Computed values

formula & space group & case & functional & remark & result & measured \\
\hline
NbTaN$_{2}$ (niobium tantalum nitride) & No. 187 & - & MACE-MPA-0 (machine-learned potential) & without LO-TO splitting & highest phonon wavenumber at q = 0 (without LO–TO splitting) 629 1/cm & - \\
Li-Ir-In compound LiIrIn$_{2}$ & No. 225 & - & PET-MAD-S 1.6 (machine-learned potential) & - & mean atomic volume 17.0 Å³/atom & volume = 16.88 Å³/atom (diffraction) \\
AgK$_{2}$SbBr$_{6}$ & No. 225 & under an applied pressure of 3 GPa & SevenNet-l3i5 (machine-learned potential) & - & mean atomic volume 32.2 Å³/atom & - \\
SnGe2S3 & Immm & - & PET-MAD-S 1.6 (machine-learned potential) & - & heat of formation -0.24 eV per atom & - \\
PtNiGe$_{2}$ (platinum nickel germanide) & No. 26 & (001) biaxial strain, ε = -2.4% & WC & - & computed E$_{gap}$ 0.00 eV & - \\
TiVSi$_{4}$ (titanium vanadium silicide) & No. 13 & uniaxially strained by +1% along [100] & DFT-LDA & - & near-Fermi-level density of states (DOS, window half-width ≈ 0.4 eV) 0.378 states/eV per atom; E$_{strain}$ 0.942 meV per atom; uniaxial tensile stress (negative in compression) 2.441 GPa & - \\
CoCr2O4 & F-43m & -2.25% biaxial strain in the (111) plane, other dimensions held & DFT (PBE) & - & net magnetic moment μ 0.86 Bohr magnetons per atom & CoCr2O4 (Fd-3m): net moment = 0.0114 μB/atom (the net moment of a conical spiral, on a single crystal) \\
GeSi$_{3}$ & No. 160 & - & B3PW91 & - & computed smallest direct gap 2.250 eV & - \\
V$_{2}$CO & No. 187 & - & PBEsol+U & - & mean atomic volume 9.0 Å³/atom & - \\
LiNa$_{2}$CuSe$_{2}$ (lithium sodium copper selenide) & No. 187 & (0001) biaxial strain, ε = -0.5% & DFT (PBEsol) & - & a 4.134 angstrom; c lattice constant 7.941 angstrom; density ρ 3.877 g/cm³; mean nearest-neighbour (NN) spacing 2.622 angstrom; d$_{min}$(Na–first shell) 3.092 angstrom; longest Na–X distance (X = first-shell neighbor) 3.118 angstrom & - \\
SiGe & No. 51 & - & GW (G0W0@PBEsol) & - & computed E$_{gap}$ 0.74 eV & Si0.5Ge0.5 (alloy, amorphous): optical gap = 1.45 eV (film, hydrogenated a-Si,Ge:H, about 50 at.% Ge, glow discharge, Tauc plot) \\
Fe-Ni compound Fe$_{7}$Ni & No. 12 & +1.6% [100] uniaxial strain, lateral dimensions fixed & DFT (PBE) & - & near-Fermi-level density of states (DOS, window half-width ≈ 0.2 eV) 0.856 states/eV per atom; DOS spin polarization near E$_{F}$ -7.12 %; maximum site-projected spin moment 2.552 μB; E$_{strain}$ 2.352 meV per atom; uniaxial tensile stress (negative in compression) 4.596 GPa & - \\
SnGeSb4Se8 & Cm & -3% biaxial strain in the (010) plane & PET-OMat-S (machine-learned potential) & - & E$_{strain}$ 9.994 meV per atom; direction-averaged in-plane stress σ$_{ip}$ (positive for tension) -2.039 GPa & - \\
HfSnS$_{4}$ (hafnium tin sulfide) & No. 12 & uniaxially strained by -3.6% along [001] & PBE+D3(BJ) & - & E$_{strain}$ 9.515 meV per atom; uniaxial tensile stress (negative in compression) -3.810 GPa & - \\
rock-salt GaN & Fm-3m & - & MACE-MPA-0 (machine-learned potential) & without LO-TO splitting & highest phonon wavenumber at q = 0 (without LO–TO splitting) 137 1/cm & GaN (F-43m): highest zone-centre phonon = 552 cm⁻¹ \\
Fe-Rh-Pd-Ni compound FeRhPdNi & No. 47 & - & LAK & - & computed E$_{gap}$ 0.00 eV & - \\
Nb$_{4}$AsP$_{3}$ & No. 9 & Cc atomic arrangement with 50% mixed pairs & DFT (PBE) & - & mean atomic volume 16.4 Å³/atom & - \\
Ga$_{5}$P$_{2}$As$_{2}$Sb & No. 119 & (001) biaxial strain, ε = +3.6% & DFT (PBEsol) & - & E$_{strain}$ 19.00 meV per atom; direction-averaged in-plane stress σ$_{ip}$ (positive for tension) 3.644 GPa & - \\
Th-Sn-Bi compound Th$_{2}$Sn$_{3}$Bi$_{3}$ & No. 166 & uniaxially strained by -1.5% along [0001] & DFT (r2SCAN) & - & mean atomic volume 28.5 Å³/atom & - \\
Ba$_{2}$LiInO$_{4}$ (barium lithium indium oxide) & No. 123 & - & DFT (PBEsol) & - & mean atomic volume 17.7 Å³/atom & - \\
Cd$_{3}$B$_{2}$Si$_{3}$C$_{2}$ & No. 187 & - & PET-MAD-S 1.6 (machine-learned potential) & - & heat of formation 0.76 eV per atom & - \\
α-MoSi$_{2}$ & No. 139 & under an applied pressure of 3 GPa & LAK & - & computed E$_{gap}$ 0.00 eV & - \\
K$_{3}$IBr$_{2}$ & No. 164 & - & MACE-MPA-0 (machine-learned potential) & - & bulk modulus 12 GPa & - \\
Li$_{2}$Cr$_{3}$OsO$_{8}$ (lithium chromium osmium oxide) & No. 160 & - & PBE+U & - & heat of formation -2.16 eV per atom & - \\